Calculated properties

Sc2Al, (10-10) film, about 13 Å thick, with zirconium in place of the outermost scandium
functional: GGA-PBE
DOS near E_F (about ±0.2 eV): 1.275 states/eV per atom

WMoS2Te2 [P-6m2], neutral H interstitial, 24-atom cell
functional: HSEsol
theoretical widest gap in the density of states around E_F: 0.491 eV
theoretical energy separation between the highest filled and lowest empty states: 0.000 eV
total magnetic moment per cell: 1 μ_B
largest single-site spin moment (m_max): 0.262 μ_B

2H-AlN, (10-10) facet, t_film = 10.7 Å
functional: r2SCAN+D3(BJ)
electron affinity χ: 2.58 eV
lab value: AlN (wurtzite, P63mc): electron affinity 1.9 eV (298 K)

MnP [Pnma], (100) facet, t_film = 7.7 Å
functional: RPBE
DOS near E_F (about ±0.2 eV): 0.722 states/eV per atom
DOS spin polarization near E_F: -9.00 %
largest single-site spin moment (m_max): 2.313 μ_B

Sc2GaN3 [Immm], (010) surface, 6.8 Å film
functional: GGA-PBEsol
remark: doubtful: it includes the strain energy of another functional's geometry
surface energy per unit area: 1.25 J/m²

C49-TiSi2, (001) facet, t_film = 8.9 Å
functional: revPBE
work function: 4.40 eV
lab value: TiSi2 (Fddd): work function 3.95 eV

Heusler MnCo2Ge
functional: GGA-PBEsol
DOS near E_F (about ±0.4 eV): 0.412 states/eV per atom
DOS spin polarization near E_F: 62.45 %
largest single-site spin moment (m_max): 2.983 μ_B
lab value: ordered moment 3.25 μB (for Mn, XMCD)

D023 ZrAl3 [I4/mmm], (100) facet, t_film = 4.0 Å
functional: GGA-PBEsol
surface energy per unit area: 1.87 J/m²

Ti2SiGe3 [C2]
functional: GGA-PBE
DOS near E_F (about ±0.2 eV): 0.369 states/eV per atom

Al4N3P [P-43m], N_P^× defect, 64-site supercell
functional: r²SCAN
mean outward displacement of first-shell atoms from the defect site: -0.270 angstrom
largest host-atom relaxation distance: 0.270 angstrom

AgCu [C2/m]
functional: r²SCAN
E_form: 0.10 eV atom⁻¹

PtNi2Al3 [Cmmm], (100) facet, t_film = 4.1 Å
functional: rev-vdW-DF2
DOS near E_F (about ±0.2 eV): 0.600 states/eV per atom